Simulation summary

We ran r²SCAN+rVV10 on B1 lanthanum monosulphide and found that its total magnetic moment per atom is 0.00 μB/atom. We ran r²SCAN+rVV10 on SbSiSe3 (R-3) and found that its total magnetic moment per atom is 0.00 μB/atom. We ran DFT (r2SCAN) on CaPt4Si2 (P42/mnm) and found that its total magnetic moment per atom is 0.00 μB/atom. When Co (Fm-3m) is measured, the saturation moment per atom is 1.8 μB (fcc). When cobalt metal (Fm-3m) is calculated with r²SCAN+rVV10, the total magnetic moment per atom is 1.84 μB/atom. When V2CrKO7 (P2/c) is calculated with hybrid DFT (HSE06) (remark: the magnetic order is undecided), the total magnetic moment per atom is 0.27 μB/atom. When Ni2In-type AlZr2 is calculated with DFT (r2SCAN), the total magnetic moment per atom is 0.00 μB/atom. When Fe11MoSm (Imm2) is calculated with DFT (r2SCAN) (remark: 4f moments left out), the total magnetic moment per atom is 2.02 μB/atom. When TaAl5N6 (C2/m) is calculated with DFT (r2SCAN), the total magnetic moment per atom is 0.00 μB/atom. When HgAgF3 (R3c) is calculated with DFT (r2SCAN), the total magnetic moment per atom is 0.00 μB/atom. When HfPbS3 (Pnma) is calculated with DFT (r2SCAN), the total magnetic moment per atom is 0.00 μB/atom. When Ti6N5 (C2/m) is calculated with DFT (r2SCAN), the total magnetic moment per atom is 0.00 μB/atom. We ran hybrid DFT (HSE06) on Y2La2SrO7 (Cmc21) and found that its total magnetic moment per atom is 0.00 μB/atom. When ZrSr6O8 (Fm-3m) is calculated with r²SCAN+rVV10, the total magnetic moment per atom is 0.00 μB/atom. We ran revTPSS on CdBa (Pm-3m) and found that its total magnetic moment per atom is 0.00 μB/atom. We ran hybrid DFT (HSE06) on Cd2Ge2As3P (C2) and found that its total magnetic moment per atom is 0.00 μB/atom. When AlAcO3 (Pm-3m) is calculated with DFT (r2SCAN), the total magnetic moment per atom is 0.00 μB/atom. We ran DFT (r2SCAN) on Ti3Ta2C4 (C2/m) and found that its total magnetic moment per atom is 0.00 μB/atom. Experimentally, GaCoMn2 (F-43m) has a saturation moment per atom of 0.5125 μB (polycrystal, 5 K, SQUID VSM magnetisation). When GaCoMn2 (Fm-3m) is calculated with DFT (r2SCAN), the total magnetic moment per atom is 2.12 μB/atom. When VRh8 (I4/mmm) is calculated with DFT (r2SCAN), the total magnetic moment per atom is 0.00 μB/atom. When Rb3Au2Br (I4/mmm) is calculated with DFT (r2SCAN), the total magnetic moment per atom is 0.00 μB/atom. When CoCr9B6 (I4/m) is calculated with DFT (r2SCAN), the total magnetic moment per atom is 0.00 μB/atom. Experiment gives CoV2O6 (P-1) a saturation moment per atom of 0.3222 μB (powder, in a saturating field, 2 K, magnetisation isotherm). When gamma-CoV2O6 (P-1) is calculated with hybrid DFT (HSE06) (remark: the magnetic order is undecided), the total magnetic moment per atom is 0.33 μB/atom. We ran r²SCAN+U on MnCeSr2O6 (P21/c) and found that its total magnetic moment per atom is 0.00 μB/atom. When MoCaB3 (P21/m) is calculated with DFT (r2SCAN), the total magnetic moment per atom is 0.00 μB/atom.